| Compound | Space group | Functional | Bulk modulus [GPa] | measured |
|---|---|---|---|---|
| Hf1 Te4 Ti1 | P-1 | rVV10 | 31 | - |
| Sr3Mg2Ag2Sb4 | P-3m1 | r2SCAN meta-GGA | 45 | - |
| Nb7 Ti1 | I4/mmm | HSE06 hybrid DFT | 171 | - |
| Co1 Ge1 Mn1 Rh1 | F-43m | DFT (PBEsol) | 219 | - |
| Nb2NiCo3 | R-3m | MACE-MPA-0 (machine-learned potential) | 235 | - |
| Hf6 Rh1 Ru1 | I4/mmm | DFT (PBEsol) | 140 | - |
| Cr1 Ni6 Rh1 | Fmmm | MACE-MPA-0 (machine-learned potential) | 201 | - |
| La2Rh4FeAs3 | P-4m2 | r2SCAN meta-GGA | 145 | - |
| Na2O | P42/mnm | DFT (PBEsol) | 41 | Na2O (Fm-3m): bulk modulus = 55.6 GPa (synchrotron powder X-ray diffraction in a diamond anvil cell) |
| B1 HfN | - | CHGNet 0.3.0 (machine-learned potential) | 248 | bulk modulus = 306 GPa (rock salt) |
| Al1 As1 Hf3 | Cmcm | r2SCAN meta-GGA | 118 | - |
| Hg4 La3 Pd4 | Immm | DFT (PBEsol) | 92 | - |